Compound, Space group, Theory, V/N [Å³ per atom], experimental value
trigonal AlCu5Ba, P-3, r2SCAN, 19.2, -
monoclinic Si15BC16, Cm, r2SCANh, 10.2, -
orthorhombic AlTcTi2, Cmcm, r2SCAN, 15.4, -
La2Ru3Ge3, P4/nmm, r2SCAN, 20.1, -
orthorhombic Co14Er6CaBaSi14, Pmma, r2SCAN, 15.6, -
monoclinic Ta4TiAlLa4TlO20, P21, r2SCAN, 13.2, -
triclinic ReZn16P7N24, P1, r2SCANh, 10.6, -
trigonal Be6Mn2Si, P-3m1, r2SCAN, 8.9, -
Au, R-3, r2SCAN+rVV10, 17.7, Au (Fm-3m): volume = 16.96 Å³/atom (diffraction)
trigonal Al5Ga4Sb9, P3m1, r2SCAN+rVV10, 28.9, -
monoclinic Al2MgSiN4, Pc, r2SCAN, 10.5, -
BaSr2Nb6F20, C2/c, r2SCAN, 16.5, -
triclinic NaSi3BO8, P-1, r2SCAN+rVV10, 11.2, volume = 11.33 Å³/atom (diffraction)
tetragonal Zn2GeSe4, I-4, r2SCAN+rVV10, 23.4, -
V6CN, P312, r2SCAN, 11.5, -
Ca6FeCr5O24, I-4m2, r2SCAN+U, 13.6, -
YReB4, Pbam, r2SCAN, 10.3, -
HfPt5In, P4/mmm, LDA, 16.9, -
orthorhombic RhPtLiO4, Imma, r2SCAN, 11.3, -
rhombohedral Sn2MgCa2Li2Te6, R-3m, r2SCAN+rVV10, 29.0, -
orthorhombic NbSCl, Pnnm, HSE06+D3, 18.3, -
tetragonal ZrGeTe, P4/nmm, r2SCAN, 23.9, volume = 21.42 Å³/atom (diffraction)
Ti2ZnN, P63/mmc, r2SCAN, 13.0, -
Cs2AgTaTe4, Fddd, r2SCAN+rVV10, 40.3, -
Mo2AlGe2, P4/mbm, r2SCAN, 15.2, -
orthorhombic ordered Mg0.5Zn0.5As2, P2221, r2SCAN, 22.7, -
NiWO4, P2/c, r2SCAN, 10.6, volume = 10.65 Å³/atom (diffraction)
cubic Pd2Zr3NaN, Fd-3m, PBEsol, 16.3, -
triclinic Sn4Ge4Cl3F13, P1, r2SCAN+rVV10, 18.3, -
α-sodium aluminate, -, HSE06, 9.4, -
orthorhombic BiAgRaTe3, Cmcm, r2SCANh, 34.4, -
VNiPd, Pmmn, r2SCAN, 12.8, -